DFT results

## YAlO3 in R-3c, on the lattice of LaAlO3
HSE06@PBE results
calculated min. direct gap: 6.989 eV

## CsLiNb2O6 in R3, no. 146
MACE-MPA-0+D3(BJ) (machine-learned potential) results
lowest Γ-point phonon frequency excluding acoustic modes (imaginary reported as negative): 54.20 cm⁻¹

## ordered Al1.5Ga0.5O3 in Cm, no. 8, biaxially strained by -3% in the (010) plane
PET-MAD-S 1.6 (machine-learned potential) results
cell volume per atom: 9.3 Å³ per atom

## zinc-blende cadmium sulphide in F-43m, no. 216
DFT-LDA results
Poisson's ratio (Hill): 0.377
longitudinal sound velocity v_l (polycrystalline): 4.311 km/s
polycrystalline shear wave velocity: 1.918 km/s
Debye temperature from elastic constants: 223.2 K
lab value: CdS (P63mc): longitudinal speed of sound 4.25 km/s (single crystal, low temperature, resonant Brillouin scattering), transverse speed of sound 1.8 km/s (300 K); CdS (hexagonal, P63mc): Poisson's ratio 0.38 (293 K, polycrystal average from single-crystal data); CdS (wurtzite, P63mc): Debye temperature 215 K (calorimetric, low-temperature limit)

## Bi5Sb3 in R3m, no. 160, +1.6% strain applied along the [11-20] axis
r²SCAN+D4 results
cell volume per atom: 34.3 Å³ per atom

## ZrTaTi2Si4 in Pmmm, no. 47, external pressure of 6 GPa
GGA-PBEsol results
distance from silicon to the furthest atom in its first coordination sphere: 2.907 Å
ΔV/V_0: -3.847 %

## ordered CdS0.5Se0.5 in P6_3mc, no. 186
B3LYP results
calculated electronic band gap: 1.78 eV

## Ta3S4 in C2/m, no. 12, +1% strain applied along the [100] axis
GGA-PBE results
density of states N(E) averaged over approximately E_F ± 0.2 eV: 0.407 states/eV per atom
strain-induced change in total energy: 0.727 meV atom⁻¹
applied uniaxial stress (σ > 0 for tension): 1.364 GPa

## Ba2LaNbSe6 in C2/m
GGA-PBE results
calculated electronic band gap: 0.43 eV

## ordered InSb0.5As0.5 in P-4m2, no. 115
GGA-PBE results
mean NN distance: 2.749 Å
a-axis length: 4.537 Å
cell length c: 6.413 Å
average distance from the In site to its 4 nearest neighbors: 2.779 Å

## TiSSe in P3m1, no. 156
DFT-LDA results
remark: without LO-TO splitting
highest-frequency Γ mode without LO–TO splitting: 362 cm⁻¹

## ZrTaVSi6 in P2, no. 3, +0.75% strain applied along the [010] axis
GGA-PBE results
cell volume per atom: 14.8 Å³ per atom

## WTi3Si2Ge2 in Pm, no. 6
MACE-MPA-0 (machine-learned potential) results
remark: doubtful: it relaxed to a cell whose proportions differ from the given one's by over 8%
cell volume per atom: 15.6 Å³ per atom

## alpha-Cs3Sb2Cl9 in P-3m1
PBE+D4 results
calculated electronic band gap: 2.33 eV
lab value: optical gap 2.86 eV (295 K, UV-vis absorption)

## trigonal tellurium in P3_121, no. 152
r²SCAN results
conduction-band effective mass: 0.10 m0
lab value: electron mass 0.08 m_e

## In2Ga3AuBi6 in P3m1, no. 156
PET-OMAD-S (machine-learned potential) results
K_0: 39 GPa